- Cs₂F₆GaRb (Fm-3m, cubic): hybrid DFT (HSE06) computed VBM–CBM gap 8.50 eV
- AlAsO₃ (aluminum arsenite) (Pnma, orthorhombic): DFT (r2SCAN) (remark: without LO-TO splitting) top zone-centre optical mode 701 cm-1
- As₄CaSn₃ (Pm-3m, cubic): r²SCAN+rVV10 crystallographic density Dx 6.06 g/cm^3, energy above the convex hull of competing phases 101 meV/atom, cohesive energy 3.43 eV atom⁻¹, electronic density of states at the Fermi level N(EF) 0.39 per eV per atom
- VRuOsGa (F-43m): DFT (r2SCAN) formation energy -0.44 eV atom⁻¹
- ordered K₀.₅Na₀.₅TmPb₂ (P4/mmm, tetragonal): DFT (r2SCAN) formation energy -0.43 eV atom⁻¹
- melilite-type Eu₂MgO₇Si₂: r²SCAN, at 300 K with vibrations r2SCAN volume at room temperature including vibrational effects 13.90 Å³ per atom [expt.: volume 13.84 Å³/atom (293 K, diffraction)]
- Cl₂NbS₂ (C2/m, monoclinic): r²SCAN+rVV10 crystallographic density Dx 3.50 g/cm^3, energy above the convex hull of competing phases -58 meV/atom, cohesive energy 4.39 eV atom⁻¹ [expt.: density 3.45 g/cm³ (monoclinic, X-ray density)]
- B₂CLiN (Pbcm, orthorhombic): r²SCAN+rVV10 formation energy -0.78 eV atom⁻¹